DFT results

WSi (P-6m2) by DFT-PBEsol → volume 14.7 Å³ per atom
NbTi3Si4 (Pmmm), +1% biaxial strain in the (001) plane by DFT-PBEsol → lattice constant a 3.584 Å, lattice constant b 4.355 Å, lattice constant c 7.492 Å, density 4.953 g/cm³, mean distance to the nearest neighbour 2.583 Å, shortest distance from Nb to its first shell of neighbours 2.620 Å
MoZrTaS6, sheet, on the lattice of MoZrTaSe6 by LDA (VWN) (remark: doubtful) → spin polarisation near the Fermi level 8.98 %
TaNbAsBi (Imm2), 7.5 GPa by DFT-PBE → volume 19.4 Å³ per atom
TaNb3S4Se4 (P3m1) by DFT-PBE (remark: doubtful: it includes the strain energy of another functional's geometry) → formation energy -0.94 eV per atom
AlB2Sb3 (P-6m2) by DFT (LDA) → density of states within about 0.4 eV of the Fermi level 0.335 states/eV per atom
monoclinic HfO2 (P21/c) by DFT-PBE → calculated smallest direct gap 4.186 eV; vs observed: smallest direct gap 5.61 eV (monoclinic, powder, 300 K, diffuse reflectance)
Hf2TiVO8 (P-42m), using the Hf2ZrTiO8 cell parameters by PBEsol+U → magnetic moment 0.08 μB per atom
GeZrO4 (Cmmm), +2% uniaxial strain along [010] by DFT-PBEsol → lattice constant a 6.549 Å, lattice constant b 6.812 Å, lattice constant c 3.047 Å, density 5.567 g/cm³, mean distance to the nearest neighbour 1.948 Å, shortest distance from Ge to its first shell of neighbours 1.897 Å
TiWVC2 (R3m) by DFT-r2SCAN → formation energy -0.57 eV per atom
ZrTi2FeNi2 (P2_1/m) by DFT (LDA) → calculated band gap 0.00 eV
MnFe2Ni5 (C222), +3% isotropic strain within the (001) plane by DFT (LDA) → density of states within about 0.2 eV of the Fermi level 1.024 states/eV per atom, spin polarisation near the Fermi level -38.84 %, largest spin moment on one atom 2.837 μB